Ba2ZrTiO6 (P4/mmm), +1% biaxial strain in the (110) plane by PBEsol -> me* 0.61 m0
ZnMn (Pm-3m, cubic) by r2SCAN -> DOS near EF (about ±0.2 eV) 0.483 states/eV per atom, ⟨vF⟩ 6.247 10⁵ m/s, electron spin polarization in an energy window around EF -42.31 %, largest atomic spin magnetic moment 3.867 μB; vs experiment: Mn0.50Zn0.50 (alloy, β1, CsCl type, Pm-3m): ordered moment 3.4 μB (for Mn, canted, total Mn moment, neutron diffraction)
ordered ZrNCl0.75Br0.25, freestanding sheet by PBEsol -> average in-plane Young's modulus of the sheet 137.1 N/m
KInTe2 (I4/mcm, tetragonal) by GLLB-SC -> calculated energy gap 1.83 eV
tetragonal SrTiO3 (I4/mcm, tetragonal) by PBEsol (remark: doubtful: it includes the strain energy of another functional's geometry) -> energy difference ΔE with respect to the P63/mmc phase -47.94 meV per atom
PbSnZr2O6 (P4/mmm, tetragonal) by HSE06@PBE -> calculated lowest direct band-gap energy E_dir 3.052 eV
CuSO4 (I-4) by PET-OMat-S (machine-learned potential) -> volume per atom 13.8 A^3/atom; vs experiment: CuSO4 (Pnma): volume 11.27 Å³/atom (100 K, diffraction)
NbTiSi4 (F222, orthorhombic), lattice fixed to that of HfTiSi4 by PBEsol -> DOS near EF (about ±0.2 eV) 0.269 states/eV per atom
K4ZnBiAs (R3m, rhombohedral) by PET-OMAD-S (machine-learned potential) -> volume per atom 39.5 A^3/atom
Bi2FeAlO6 (R3, rhombohedral) by PET-OMat-S (machine-learned potential) (remark: not the ground state; without LO-TO splitting) -> top zone-centre optical mode 666 1/cm
MgSnSb2 (R3m, rhombohedral) by PBE+D3(BJ) -> E_f -0.03 eV/atom
TiS2 (P-3m1, trigonal), uniaxial [11-20] strain of +1.5% by LDA -> volume per atom 17.4 A^3/atom; vs experiment: unstrained TiS2 (P-3m1): volume 19.14 Å³/atom (diffraction)
cubic perovskite RbZnF3 by PW91 -> me* 0.43 m0
RuCoSnAl (P4mm, tetragonal) by PBE -> magnetic moment 0.10 μB/atom
SnSi2CGe2 (P3m1, trigonal), uniaxial [0001] strain of -2% by PBEsol -> calculated energy gap 0.00 eV
ordered W0.5Mo0.5Al5 (P312, trigonal), (0001) plane strained biaxially by -1% by PBE -> volume per atom 15.2 A^3/atom
ordered Zr0.5Ti0.5GeS4 (Immm, orthorhombic) by PBE -> volume per atom 20.9 A^3/atom
kesterite-type Cu2ZnSnS4, (001) plane strained biaxially by +1% by AM05 -> calculated energy gap 0.32 eV
α-quartz-type GaAsO4 (P3121), +1.6% biaxial strain in the (10-10) plane by PBEsol -> c lattice constant 11.68 Å, theoretical density 4.090 g/cm^3, average nearest-neighbor distance 1.730 Å, shortest O–neighbor distance in the first coordination shell 1.706 Å, longest O–X distance (X = first-shell neighbor) 1.845 Å, εzz (z normal to the (10-10) plane) -1.232 %; vs experiment: unstrained GaAsO4 (P3121): a = 4.986, c = 11.375 Å (173 K, diffraction); unstrained GaAsO4 (hexagonal, P3121): density 4.2 g/cm³
SnSe, freestanding sheet by LDA -> VBM depth below vacuum 4.63 eV
Ti2CoCu (P4/mmm, tetragonal) by PET-OMat-S (machine-learned potential) -> Voigt–Reuss–Hill shear modulus 27.36 GPa, modulus of elasticity (Hill average) 77.11 GPa, C11 159.5 GPa, C12 133.6 GPa, C13 130.4 GPa, C33 165.5 GPa
ordered Sc0.5Ga0.5N (P4/mmm, tetragonal), lattice fixed to that of ScInN2 by PET-OMat-S (machine-learned potential) (remark: without LO-TO splitting) -> top zone-centre optical mode 433 1/cm
beta-Sn3N4 by revPBE+SOC -> calculated energy gap 0.20 eV; vs experiment: Sn3N4 (Fd-3m): band gap 1.6 eV (powder, soft X-ray absorption and emission spectroscopy)
LuAgAs4O12 (P-1, triclinic) by PET-MAD-S 1.6 (machine-learned potential) -> volume per atom 13.9 A^3/atom